First-principles data

[DFT-PBEsol] cubic TiS2 (space group Fd-3m): G_Hill = 31.38 GPa, VRH Young's modulus = 78.59 GPa, elastic modulus C11 = 82.88 GPa, elastic modulus C12 = 37.94 GPa, elastic modulus C44 = 39.24 GPa, Poisson's ratio from the Hill-averaged bulk and shear moduli = 0.253
[AM05] ordered CuIn0.5Ga0.5O2 (space group No. 164): G_Hill = 43.68 GPa, VRH Young's modulus = 118.8 GPa, elastic modulus C11 = 184.1 GPa, elastic modulus C12 = 83.78 GPa, elastic modulus C13 = 106.2 GPa
[MACE-MPA-0 (machine-learned potential)] Ba2SnPbO6 (space group No. 123): G_Hill = 65.27 GPa, VRH Young's modulus = 164.3 GPa
[PET-MAD-S 1.6 (machine-learned potential)] SnPbGa2P2As2 (space group No. 8): G_Hill = 28.22 GPa, VRH Young's modulus = 73.33 GPa, Poisson's ratio from the Hill-averaged bulk and shear moduli = 0.299, speed of sound (longitudinal, polycrystalline) = 3.917 km s⁻¹, polycrystalline transverse sound velocity = 2.096 km s⁻¹, Debye temperature (elastic) = 249.2 K
[PET-OMAD-S (machine-learned potential)] GaAlNP (space group No. 160): G_Hill = 57.40 GPa, VRH Young's modulus = 147.8 GPa, elastic modulus C11 = 195.3 GPa, elastic modulus C12 = 71.06 GPa, elastic modulus C13 = 66.02 GPa, elastic modulus C33 = 251.1 GPa
[DFT-PBEsol] Sc2Zr2O7 (space group Fd-3m): G_Hill = 81.87 GPa, VRH Young's modulus = 212.5 GPa, elastic modulus C11 = 332.9 GPa, elastic modulus C12 = 96.27 GPa, elastic modulus C44 = 63.76 GPa
[MACE-MPA-0 (machine-learned potential)] RuMnCoSi (space group No. 216): G_Hill = 103.5 GPa, VRH Young's modulus = 266.7 GPa, elastic modulus C11 = 312.0 GPa, elastic modulus C12 = 159.8 GPa, elastic modulus C44 = 127.2 GPa, Poisson's ratio from the Hill-averaged bulk and shear moduli = 0.289
[SevenNet-l3i5 (machine-learned potential)] Ti2NbCN2 (space group P3m1): G_Hill = 141.4 GPa, VRH Young's modulus = 364.5 GPa, elastic modulus C11 = 461.8 GPa, elastic modulus C12 = 202.4 GPa, elastic modulus C13 = 197.2 GPa, elastic modulus C33 = 467.0 GPa
[GFN1-xTB (tight binding)] W7Cr (space group C2/m): G_Hill = 132.8 GPa, VRH Young's modulus = 344.1 GPa, Poisson's ratio from the Hill-averaged bulk and shear moduli = 0.295, speed of sound (longitudinal, polycrystalline) = 5.209 km s⁻¹, polycrystalline transverse sound velocity = 2.807 km s⁻¹, Debye temperature (elastic) = 366.6 K
[PET-OMAD-S (machine-learned potential)] Ag3Sn (space group Pm-3m), on the lattice of Pt3Sn: G_Hill = 36.93 GPa, VRH Young's modulus = 103.8 GPa, elastic modulus C11 = 221.9 GPa, elastic modulus C12 = 165.3 GPa, elastic modulus C44 = 44.12 GPa, Poisson's ratio from the Hill-averaged bulk and shear moduli = 0.406; vs experimental value: unstrained Ag3Sn (Pmmn): Young's modulus 78.9 GPa (nanoindentation)
[PET-OMat-S (machine-learned potential)] TiCoCu (space group No. 74): G_Hill = 61.21 GPa, VRH Young's modulus = 162.4 GPa, Poisson's ratio from the Hill-averaged bulk and shear moduli = 0.327, speed of sound (longitudinal, polycrystalline) = 5.699 km s⁻¹, polycrystalline transverse sound velocity = 2.890 km s⁻¹, Debye temperature (elastic) = 411.6 K
[MACE-MPA-0 (machine-learned potential)] Mg2HgS3 (space group No. 156): G_Hill = 17.56 GPa, VRH Young's modulus = 47.48 GPa, elastic modulus C11 = 82.63 GPa, elastic modulus C12 = 41.55 GPa, elastic modulus C13 = 36.62 GPa, elastic modulus C33 = 86.88 GPa
[DFT-PBE] ordered InP0.5As0.5 (space group No. 122) (remark: doubtful): G_Hill = 26.30 GPa, VRH Young's modulus = 67.81 GPa, elastic modulus C11 = 77.12 GPa, elastic modulus C12 = 41.58 GPa, elastic modulus C13 = 42.07 GPa, elastic modulus C33 = 76.68 GPa
[PET-MAD-S 1.6 (machine-learned potential)] ordered Hf0.25Zr0.75N (space group No. 166): G_Hill = 131.2 GPa, VRH Young's modulus = 326.0 GPa, elastic modulus C11 = 376.3 GPa, elastic modulus C12 = 110.1 GPa, elastic modulus C13 = 146.2 GPa, elastic modulus C33 = 338.4 GPa
[GFN1-xTB (tight binding)] Ir (iridium): G_Hill = 110.5 GPa, VRH Young's modulus = 282.6 GPa, elastic modulus C11 = 352.9 GPa, elastic modulus C12 = 142.8 GPa, elastic modulus C44 = 114.3 GPa, Poisson's ratio from the Hill-averaged bulk and shear moduli = 0.279; vs experimental value: shear modulus 209 GPa (fcc), Young's modulus 528 GPa (fcc, 293 K), C11 580 GPa (single crystal, 300 K), C12 242 GPa (single crystal, 300 K), C44 256 GPa (single crystal, 300 K), Poisson's ratio 0.26 (fcc, 293 K)
[SevenNet-0 (machine-learned potential)] ordered In0.2Ga0.6Al0.2P (space group No. 44): G_Hill = 29.30 GPa, VRH Young's modulus = 77.45 GPa, Poisson's ratio from the Hill-averaged bulk and shear moduli = 0.322, empirically predicted hardness H_V = 4.425 GPa, speed of sound (longitudinal, polycrystalline) = 5.382 km s⁻¹, polycrystalline transverse sound velocity = 2.760 km s⁻¹
[DFT-r2SCAN] Cd3SSeTe (space group No. 156): G_Hill = 15.36 GPa, VRH Young's modulus = 41.77 GPa, elastic modulus C11 = 74.94 GPa, elastic modulus C12 = 38.46 GPa, elastic modulus C13 = 34.85 GPa
[PET-OMat-S (machine-learned potential)] WVO4 (space group No. 65) (remark: doubtful: it relaxed to a cell whose proportions differ from the given one's by over 8%): G_Hill = 81.82 GPa, VRH Young's modulus = 217.4 GPa, Poisson's ratio from the Hill-averaged bulk and shear moduli = 0.328, speed of sound (longitudinal, polycrystalline) = 6.664 km s⁻¹, polycrystalline transverse sound velocity = 3.369 km s⁻¹, Debye temperature (elastic) = 498.6 K
[EAM (force field)] Co2PtNi (space group No. 65): G_Hill = 60.55 GPa, VRH Young's modulus = 164.6 GPa, Poisson's ratio from the Hill-averaged bulk and shear moduli = 0.360, speed of sound (longitudinal, polycrystalline) = 4.587 km s⁻¹, polycrystalline transverse sound velocity = 2.148 km s⁻¹, Debye temperature (elastic) = 316.6 K
[DFT-PBE] MgZnO2 (space group R-3m): G_Hill = 76.50 GPa, VRH Young's modulus = 197.7 GPa, total energy with respect to the Pmn21 structure = 20.81 meV per atom
[DFT (LDA)] inverse perovskite Ca3PbO: G_Hill = 52.21 GPa, VRH Young's modulus = 123.1 GPa, elastic modulus C11 = 125.5 GPa, elastic modulus C12 = 33.00 GPa, elastic modulus C44 = 56.60 GPa, Poisson's ratio from the Hill-averaged bulk and shear moduli = 0.179
[MACE-MPA-0 (machine-learned potential)] Cu3In2GaO6 (space group No. 164): G_Hill = 39.64 GPa, VRH Young's modulus = 107.4 GPa, elastic modulus C11 = 167.2 GPa, elastic modulus C12 = 80.59 GPa, elastic modulus C13 = 84.01 GPa, elastic modulus C33 = 315.8 GPa
[PET-MAD-S 1.6 (machine-learned potential)] PbSi5C6 (space group No. 156): G_Hill = 136.7 GPa, VRH Young's modulus = 329.3 GPa, elastic modulus C11 = 392.6 GPa, elastic modulus C12 = 100.4 GPa, elastic modulus C13 = 63.18 GPa, elastic modulus C33 = 432.1 GPa
[SevenNet-0 (machine-learned potential)] ordered SnS0.5Se0.5 (space group No. 166): G_Hill = 19.18 GPa, VRH Young's modulus = 51.15 GPa, elastic modulus C11 = 75.55 GPa, elastic modulus C12 = 34.22 GPa, elastic modulus C13 = 44.14 GPa, elastic modulus C33 = 64.41 GPa
[MACE-MPA-0 (machine-learned potential)] Na2NiO2 (space group No. 139) (remark: doubtful: it relaxed to a cell whose proportions differ from the given one's by over 8%): G_Hill = 15.16 GPa, VRH Young's modulus = 39.52 GPa, total energy with respect to the Cmc21 structure = 30.72 meV per atom, Poisson's ratio from the Hill-averaged bulk and shear moduli = 0.304, speed of sound (longitudinal, polycrystalline) = 4.883 km s⁻¹, polycrystalline transverse sound velocity = 2.593 km s⁻¹
[PET-OMAD-S (machine-learned potential)] ordered Si0.5Ge0.5 (space group No. 187): G_Hill = 46.26 GPa, VRH Young's modulus = 115.2 GPa, elastic modulus C11 = 140.8 GPa, elastic modulus C12 = 49.16 GPa, elastic modulus C13 = 34.12 GPa, elastic modulus C33 = 161.5 GPa
[PET-OMat-S (machine-learned potential)] rock salt silver(I) bromide (space group No. 225): G_Hill = 9.09 GPa, VRH Young's modulus = 25.29 GPa, elastic modulus C11 = 51.60 GPa, elastic modulus C12 = 32.08 GPa, elastic modulus C44 = 8.67 GPa, Poisson's ratio from the Hill-averaged bulk and shear moduli = 0.391; vs experimental value: shear modulus 8.8 GPa, Young's modulus 25.3 GPa, C11 56.3 GPa (bromyrite, single crystal, 299 K), C12 33 GPa (single crystal, 293 K, ultrasonic), C44 7.2 GPa (300 K), Poisson's ratio 0.398 (rock salt, 298 K, Hill average of single-crystal constants, ultrasonic pulse)
[DFT-PBE] Ag2CdGeSe4 (space group No. 121): G_Hill = 14.57 GPa, VRH Young's modulus = 39.58 GPa, elastic modulus C11 = 58.08 GPa, elastic modulus C12 = 40.74 GPa, elastic modulus C13 = 40.58 GPa, elastic modulus C33 = 59.18 GPa
[SevenNet-0 (machine-learned potential)] TiMo2SnSe8 (space group No. 12): G_Hill = 12.56 GPa, VRH Young's modulus = 33.72 GPa
[PET-MAD-S 1.6 (machine-learned potential)] bcc barium metal: G_Hill = 6.54 GPa, VRH Young's modulus = 15.69 GPa, elastic modulus C11 = 14.11 GPa, elastic modulus C12 = 6.02 GPa, elastic modulus C44 = 9.02 GPa, Poisson's ratio from the Hill-averaged bulk and shear moduli = 0.200; vs experimental value: shear modulus 5 GPa, Young's modulus 13 GPa (bcc), C11 12.6 GPa (single crystal), C12 8 GPa (single crystal), C44 9.5 GPa (300 K, inelastic neutron scattering), Poisson's ratio 0.28 (bcc, polycrystal, derived from measured elastic moduli)
[PET-OMAD-S (machine-learned potential)] AuGaO2 (space group P63/mmc), on the lattice of AgGaO2: G_Hill = 61.76 GPa, VRH Young's modulus = 164.9 GPa, elastic modulus C11 = 248.8 GPa, elastic modulus C12 = 98.40 GPa, elastic modulus C13 = 105.8 GPa, elastic modulus C33 = 426.7 GPa
[MACE-MPA-0 (machine-learned potential)] CdCl2 (cadmium(II) chloride) (space group No. 122) (remark: doubtful: it relaxed to a cell whose proportions differ from the given one's by over 8%): G_Hill = 2.06 GPa, VRH Young's modulus = 5.44 GPa, elastic modulus C11 = 8.08 GPa, elastic modulus C12 = 1.59 GPa, elastic modulus C13 = 5.07 GPa, elastic modulus C33 = 7.02 GPa